First-principles data

[r²SCAN] RbLiMn2As2 in P4/nmm: formation energy from the elements = -0.68 eV atom⁻¹
[r²SCAN] Zr6CN(0001) surface in P-31c: work function φ = 4.24 eV
[r²SCAN] CsLaO2 in R-3m: volumetric mass density = 5.94 g cm⁻³, formation energy with respect to competing phases = -70 meV/atom, cohesion energy = 5.37 eV atom⁻¹
[r²SCAN] double perovskite Ba2ScNbO6 in Fm-3m: volume = 14.0 Å³/atom
[r2SCAN+rVV10] In32P31I in P-43m: B_0 = 62 GPa
[r²SCAN] Ta7Sb2O in I4/mmm: formation energy from the elements = -0.36 eV atom⁻¹
[r²SCAN] Ti3B4O6N4 in P312, (11-23) surface: γ_surf = 1.44 J/m²
[r²SCAN] BaCaZn in P-3m1: volumetric mass density = 3.27 g cm⁻³, cohesion energy = 2.01 eV atom⁻¹, density of states at the Fermi energy = 0.94 per eV per atom
[the study of a defect (r2SCAN, against HSE06's band edges)] YSc2SbO7 in Cmcm, argon in an interstitial position: defect formation enthalpy at mid-gap E_F under the growth conditions most favourable to the defect = 6.98 eV, interstitial formation energy at mid-gap (elemental reference) = 6.98 eV
[r²SCAN] TaOsIr2 in P4/mmm: B_0 = 354 GPa
[r²SCAN] Cs11Sb3O13 in Pm: formation energy from the elements = -1.60 eV atom⁻¹
[r²SCAN] B2 LiPd(310) surface: γ_surf = 1.21 J/m²
[r2SCAN+rVV10] Rb4Sn2Te7 in C2/c: volume = 42.2 Å³/atom
[r²SCAN] LiRuTeO6 in P-31c, face: (0 0 1): area fraction of {0001} facets in the Wulff shape = 50 %
[r²SCAN] cubic Gd2O3: volume = 15.8 Å³/atom; vs observed: volume = 15.80 Å³/atom (293 K, diffraction)
[r²SCAN] SrMgHf2S6 in C2/m, neutral missing sulfur atom: vacancy-induced change in total magnetic moment = 0.00 Bohr magnetons